Computed values

[DFT (PBEsol)] C40 niobium disilicide: unit cell dimension a = 4.772 Å, c-axis length = 6.571 Å, mass density = 5.731 g cm⁻³, average nearest-neighbor distance ⟨dNN⟩ = 2.572 Å, smallest interatomic separation = 2.557 Å [measured: a = 4.8, c = 6.59 Å (C40), density 5.66 g/cm³ (C40)]
[HSE06@PBE] β-magnesium chloride [P-3m1], atomically thin sheet, 4-layer stack: electron affinity = 1.9 eV
[DFT (PBEsol)] WPt3 [I4/mmm]: electronic density of states near the Fermi level (within about 0.2 eV) = 0.714 states/eV per atom, average vF = 4.133 10⁵ m/s
[DFT (PBE)] PdPtTe2 [R3m]: unit cell dimension a = 4.027 Å, c-axis length = 20.26 Å, mass density = 9.746 g cm⁻³, average nearest-neighbor distance ⟨dNN⟩ = 2.628 Å, smallest interatomic separation = 2.624 Å
[HSE03] strontium hexaboride [Pm-3m], (110) face, 8.9 Å thick layer: calculated bandgap energy = 0.0 eV [measured: bulk SrB6 (cubic hexaboride, Pm-3m): band gap 1.15 eV (single crystal, ARPES)]
[DFT (PBE)] zinc-blende SiGe [F-43m]: V/N = 22 Å^3/atom
[DFT (PBEsol)] TiVSi4 [F222]: electronic density of states near the Fermi level (within about 0.2 eV) = 0.338 states/eV per atom
[DFT (PBE)] CdZnO2 [P3m1], (11-20) face, 6.9 Å thick layer: VBM depth below vacuum = 5.8 eV